GFN1-xTB (tight binding) run on In2AlP2As [P3m1] finished: V/N = 24.8 Å^3/atom
MACE-MPA-0 (machine-learned potential) run on Pb3CuZr5 [No. 193], ε_biax = +1% in the (0001) plane finished: V/N = 22.6 Å^3/atom
PW91 run on PtIrMo4Nb2 [No. 6], uniaxial strain ε = -1.6% along [010] finished: V/N = 16.1 Å^3/atom
PET-OMat-S (machine-learned potential) run on Pt3Ag [Cmmm], -1.5% uniaxial strain along [001] finished: V/N = 15.9 Å^3/atom; vs expt.: unstrained Pt3Ag (Pm-3m): volume = 14.83 Å³/atom (diffraction)